Task: estimate the r2SCAN meta-GGA result for the Fe_Si defect in Ba3SiO5 (space group No. 140) (substituted fraction x = 1/4).
Answer: a-axis lattice constant 7.286 angstrom, unit cell dimension c 11.41 angstrom, average distance from the dopant site to its 4 nearest neighbors 1.781 angstrom and lattice volume change on a per-atom basis 0.841 %

Task: estimate the r2SCAN meta-GGA result for S substituting for Se in Sc2CuSe (space group P21/m) (1 in 8).
Answer: a-axis lattice constant 3.715 angstrom, lattice parameter b 3.844 angstrom, unit cell dimension c 10.77 angstrom, average distance from the dopant site to its 6 nearest neighbors 2.638 angstrom and lattice volume change on a per-atom basis -0.904 %

Q: What does r2SCAN meta-GGA give for Hg substituting for In (site 1 of 2) in Cu2ZnIn2S5 (space group P1) (1 in 8)?
A: The a-axis lattice constant is 3.898 angstrom, the lattice parameter b is 5.492 angstrom, the unit cell dimension c is 10.34 angstrom, the average distance from the dopant site to its 4 nearest neighbors is 2.549 angstrom and the lattice volume change on a per-atom basis is 0.127 %.

Task: estimate the r2SCAN meta-GGA result for the Al_Ni defect in trirutile-type NiTa2O6 (substituted fraction x = 1/4).
Answer: a-axis lattice constant 4.703 angstrom, unit cell dimension c 9.070 angstrom, average distance from the dopant site to its 6 nearest neighbors 1.957 angstrom and lattice volume change on a per-atom basis -1.217 %

Task: estimate the r2SCAN meta-GGA result for the Sb_As defect in Ta4AuC2As (space group No. 187) (substituted fraction x = 1/4).
Answer: a-axis lattice constant 3.262 angstrom, unit cell dimension c 12.76 angstrom, average distance from the dopant site to its 6 nearest neighbors 2.746 angstrom and lattice volume change on a per-atom basis 1.412 %

Task: estimate the r2SCAN meta-GGA result for the strontium calcium tantalum oxide Sr2CaTaO6 (space group No. 14).
Answer: a-axis lattice constant 5.809 angstrom, lattice parameter b 5.966 angstrom and unit cell dimension c 10.10 angstrom

Measurements on AgCu2PS4 (Pmn21) find a = 7.632, b = 6.292, c = 6.176 Å (single crystal, 293 K, single-crystal X-ray diffraction, on the paper's own axes).
Task: estimate the HSE06 hybrid DFT result for AgCu2PS4 (space group Pmn21).
Answer: a-axis lattice constant 7.691 angstrom, lattice parameter b 6.311 angstrom, unit cell dimension c 6.206 angstrom, ρ 4.345 g cm⁻³, mean nearest-neighbour distance 2.180 angstrom and mean interatomic distance between phosphorus and its 4 nearest neighbouring atoms 2.057 angstrom

Q: What does GGA-PBEsol give for intermetallic Mg14NiSn (space group No. 187)?
A: The a-axis lattice constant is 6.236 angstrom and the unit cell dimension c is 10.01 angstrom.

Task: estimate the GGA-PBEsol result for intermetallic CaAg2Sn (space group No. 59).
Answer: a-axis lattice constant 4.885 angstrom, lattice parameter b 6.604 angstrom and unit cell dimension c 5.241 angstrom

Task: estimate the r2SCAN meta-GGA result for Sb substituting for As in IrAs3 (space group Im-3) (1 in 24).
Answer: a-axis lattice constant 8.551 angstrom, average distance from the dopant site to its 4 nearest neighbors 2.591 angstrom and lattice volume change on a per-atom basis 1.306 %

Task: estimate the r2SCAN meta-GGA result for TaIrCoAl (space group R3m).
Answer: a-axis lattice constant 4.328 angstrom and unit cell dimension c 10.59 angstrom

Task: estimate the r2SCAN meta-GGA result for SrCaCuGe2Si (space group No. 69).
Answer: a-axis lattice constant 8.276 angstrom, lattice parameter b 9.020 angstrom and unit cell dimension c 14.30 angstrom

Measurements on SrSeO4 (orthorhombic) find a density of 4.23 g/cm³.
Q: What does HSE06 hybrid DFT give for SrSeO4 (space group No. 63)?
A: The a-axis lattice constant is 7.535 angstrom, the lattice parameter b is 6.739 angstrom, the unit cell dimension c is 7.582 angstrom, the ρ is 3.978 g cm⁻³, the mean nearest-neighbour distance is 1.783 angstrom and the min. internuclear distance is 1.636 angstrom.

Task: estimate the r2SCAN meta-GGA result for intermetallic CaMg4La5 (space group No. 123).
Answer: a-axis lattice constant 4.008 angstrom, unit cell dimension c 20.77 angstrom, ρ 4.141 g cm⁻³, mean nearest-neighbour distance 3.470 angstrom and min. internuclear distance 3.403 angstrom

Q: What does r2SCAN meta-GGA give for In3AlAs2Sb2 (space group Cm)?
A: The a-axis lattice constant is 28.83 angstrom, the lattice parameter b is 4.412 angstrom and the unit cell dimension c is 7.637 angstrom.

Task: estimate the r2SCAN meta-GGA result for the Al_In defect in intermetallic Sr3Ag9In2 (space group No. 12) (substituted fraction x = 1/4).
Answer: a-axis lattice constant 14.81 angstrom, lattice parameter b 9.761 angstrom, unit cell dimension c 4.739 angstrom, average distance from the dopant site to its 8 nearest neighbors 2.892 angstrom and lattice volume change on a per-atom basis -1.049 %

Q: What does r2SCAN meta-GGA give for the As_Ni defect in hexagonal Ni3In (substituted fraction x = 1/18)?
A: The a-axis lattice constant is 5.362 angstrom, the unit cell dimension c is 4.159 angstrom and the lattice volume change on a per-atom basis is 2.445 %.

Q: What does GGA-PBEsol give for the Cu_Ge defect (site 5 of 8) in ordered GeS0.375Se0.5Te0.125 (space group No. 8) (substituted fraction x = 1/24)?
A: The a-axis lattice constant is 6.710 angstrom, the lattice parameter b is 3.864 angstrom, the unit cell dimension c is 26.28 angstrom, the average distance from the dopant site to its 3 nearest neighbors is 2.269 angstrom and the lattice volume change on a per-atom basis is -0.777 %.

Q: What does GGA-PBEsol give for intermetallic Au4Cu (space group No. 87)?
A: The a-axis lattice constant is 6.416 angstrom, the unit cell dimension c is 3.890 angstrom, the ρ is 17.66 g cm⁻³, the mean nearest-neighbour distance is 2.782 angstrom and the min. internuclear distance is 2.782 angstrom.

Task: estimate the r2SCAN meta-GGA result for the Au_Hg defect in cesium mercury tin telluride Cs2HgSnTe4 (space group No. 121) (substituted fraction x = 1/4).
Answer: a-axis lattice constant 9.202 angstrom, unit cell dimension c 7.649 angstrom, average distance from the dopant site to its 4 nearest neighbors 2.799 angstrom and lattice volume change on a per-atom basis -0.476 %

Task: estimate the r2SCAN meta-GGA result for the Ge_Mo defect in A15 Mo3Al (space group No. 223) (substituted fraction x = 1/24).
Answer: a-axis lattice constant 4.949 angstrom, average distance from the dopant site to its 14 nearest neighbors 2.884 angstrom and lattice volume change on a per-atom basis 0.218 %

Q: What does r2SCAN meta-GGA give for the Al_Mg defect in intermetallic Mg2Pt (space group No. 140) (substituted fraction x = 1/16)?
A: The a-axis lattice constant is 6.305 angstrom, the unit cell dimension c is 5.617 angstrom, the average distance from the dopant site to its 4 nearest neighbors is 2.576 angstrom and the lattice volume change on a per-atom basis is -0.863 %.

Task: estimate the r2SCAN meta-GGA result for the Ge_Nb defect in wolframite-type ScNbO4 (space group No. 13) (substituted fraction x = 1/8).
Answer: a-axis lattice constant 4.806 angstrom, lattice parameter b 5.660 angstrom, unit cell dimension c 5.084 angstrom, average distance from the dopant site to its 6 nearest neighbors 1.911 angstrom and lattice volume change on a per-atom basis -0.975 %

Task: estimate the GGA-PBEsol result for the uranium copper arsenide UCu2As2 (space group No. 164).
Answer: a-axis lattice constant 4.001 angstrom and unit cell dimension c 6.471 angstrom